Computed values

compound & symmetry & system & functional & remark & result & experimental value \\
\hline
La$_2$FeAlO$_6$ & I4/m & +3% biaxial strain in the (001) plane, other dimensions held & SevenNet-0 (machine-learned potential) & not the ground state & lowest zone-centre optic mode frequency (negative when imaginary) -121.0 cm⁻¹ & - \\
ordered K$_{0.5}$Li$_{0.5}$O & P6$_3$/mmc & - & HSE06 & - & calculated lowest direct bandgap 3.377 eV & - \\
CdZn$_2$Se$_3$ & Imm2 & at 4 GPa & HSE06 & - & calculated lowest direct bandgap 2.182 eV & - \\
YSeO$_3$F & P2$_1$/m & +1.5% uniaxial strain along [100] & PBEsol & - & lowest zone-centre optic mode frequency (negative when imaginary) 49.03 cm⁻¹; mean electronic dielectric constant ε$_∞$ 3.027; n$_{avg}$ (long-wavelength limit, mean over directions) 1.740 & - \\
Mg4ZnS2Te2Se & Cm & - & HSE06 & doubtful: it includes the strain energy of another functional's geometry & mixing enthalpy with respect to Imm2 Mg$_4$ZnS$_2$Se$_3$ and Imm2 Mg$_4$ZnS$_2$Te$_3$ -0.570 meV per atom & - \\
Mg3ZrTi2N6 & C2/m & - & HSE06 & - & formation energy from the elements -1.4 eV per atom & - \\
Zr$_2$Fe$_2$Al & Immm & +3% uniaxial strain along [100] & WC & - & DOS within ~0.2 eV of E$_F$ 0.751 states/eV per atom & - \\
ordered Ga$_{0.25}$Al$_{0.75}$N & Cm & -1% biaxial strain in the (001) plane & HSE06 & - & calculated lowest direct bandgap 5.011 eV & Ga0.25Al0.75N (alloy, wurtzite, P63mc): band gap 5.25 eV (film, 300 K, deep-UV photoluminescence) \\
TaPd$_3$ & P6$_3$/mmc & - & optB88-vdW & - & cell volume per atom 16 Å³/atom & TaPd3 (I4/mmm): volume 15.01 Å³/atom (diffraction) \\
Pt$_3$Te$_2$Se$_4$ & Cm & - & r²SCAN+D3(BJ) & - & formation energy from the elements -0.4 eV per atom & - \\
ZrO$_2$ & P4$_2$/nmc & +2% biaxial strain in the (100) plane, other dimensions held & evGW0@PBEsol & - & calculated band gap 5.9 eV & unstrained ZrO2 (tetragonal, P42/nmc): band gap 5.8 eV \\
C15 TaCr$_2$ & - & - & r2SCAN & - & isotropic Poisson ratio (VRH) 0.364; longitudinal sound speed in the polycrystalline material 5.632 km s⁻¹; polycrystalline shear wave velocity 2.600 km s⁻¹; Debye temperature Θ$_D$ from the average sound velocity 365.5 K & - \\
Heusler TiCo$_2$Al & - & +2.4% biaxial strain in the (001) plane & r2SCAN & - & cell volume per atom 13 Å³/atom & - \\
B2 NiAl & Pm-3m & - & vdW-DF3-opt2 & without LO-TO splitting & maximum zone-center phonon frequency (no LO-TO splitting) 296 cm⁻¹ & - \\
TlSeO3F & P21/m & - & LDA & - & formation energy from the elements -1.1 eV per atom & - \\
Ti$_2$FeIr$_2$PdAl$_2$ & P-4m2 & +1% biaxial strain in the (001) plane & r2SCAN & - & strain along the (001) plane normal -1.632 % & - \\
PdAu$_2$Sn$_4$ & R-3m & +1% uniaxial strain along [0001] & PBEsol & without LO-TO splitting & maximum zone-center phonon frequency (no LO-TO splitting) 175 cm⁻¹ & - \\
MgGeTe2 & R-3m & - & PBEsol & without LO-TO splitting & maximum zone-center phonon frequency (no LO-TO splitting) 211 cm⁻¹ & - \\
KO$_2$Cl & Cmcm & - & HSE06+BSE & - & electron–hole binding energy of the lowest direct excitonic state 3.316 eV; optical gap (lowest bright exciton) 3.630 eV & - \\
YPt$_2$Al & R-3m & - & PET-MAD-S 1.6 (machine-learned potential) & - & formation energy from the elements -1.2 eV per atom & - \\
N$_3$SO$_2$F & Cc & at 1 GPa & r²SCAN+D3(BJ) & - & b-axis length 13.07 angstrom; length of lattice vector c 4.846 angstrom; crystal density 2.281 g/cm^3; avg. NN distance r$_{NN}$ 1.326 angstrom; shortest O–X distance (X in the first shell) 1.414 angstrom; longest O–X distance (X = first-shell neighbor) 1.418 angstrom & N3SO2F (Cc): a = 7.002, b = 13.512, c = 5.017 Å (150 K, X-ray diffraction, on the paper's own axes) \\
Mg$_6$AgGa & I4/mmm & - & PBEsol & - & formation energy from the elements -0.1 eV per atom & - \\
Sn$_3$Cd$_2$HgTe$_6$ & P3m1 & - & PBEsol & without LO-TO splitting & maximum zone-center phonon frequency (no LO-TO splitting) 151 cm⁻¹ & - \\
NiBiTe & Pmn2$_1$ & - & LDA & - & cell volume per atom 22 Å³/atom & - \\
ZrNb$_3$C$_3$ & R3m & at 3 GPa & r2SCAN & - & cell volume per atom 13 Å³/atom & - \\
Cd$_4$BiTeSBr & I-4m2 & on the lattice of Ca4BiTeSBr & PBEsol & - & calculated band gap 0.0 eV & - \\
BaScGeF & P4/nmm & - & r2SCAN & doubtful & electron effective mass m* 2.37 m₀ & - \\
Mg$_3$SnTe$_4$ & P4/mmm & - & HSE12s & - & second-order elastic constant C$_{44}$ 25.56 GPa; isotropic Poisson ratio (VRH) 0.242; longitudinal sound speed in the polycrystalline material 4.122 km s⁻¹; polycrystalline shear wave velocity 2.404 km s⁻¹; Debye temperature Θ$_D$ from the average sound velocity 262.3 K & - \\
Br$_{5}$ClNa$_{2}$Th & Cm, no. 8 & - & r²SCAN+D3(BJ) & - & crystal density 4.068 g/cm^3; avg. NN distance r$_{NN}$ 2.810 angstrom; length of lattice vector a 7.280 angstrom; b-axis length 12.65 angstrom; length of lattice vector c 6.321 angstrom; conventional-cell β 91.00 degrees & - \\
Zn3HfTi2N6 & C2/m & - & PBEsol & doubtful & electron effective mass m* 0.76 m₀ & - \\
Sb$_2$O$_2$Se & I4/mmm & - & LDA & - & cell volume per atom 17 Å³/atom & - \\
Sc$_2$N & R-3m & - & HSEsol & - & DOS within ~0.2 eV of E$_F$ 0.552 states/eV per atom; ⟨v$_F$⟩ 3.748 10⁵ m/s; VRH shear modulus G 64.84 GPa; E$_{VRH}$ 163.4 GPa; second-order elastic constant C$_{11}$ 273.4 GPa; second-order elastic constant C$_{12}$ 70.36 GPa & - \\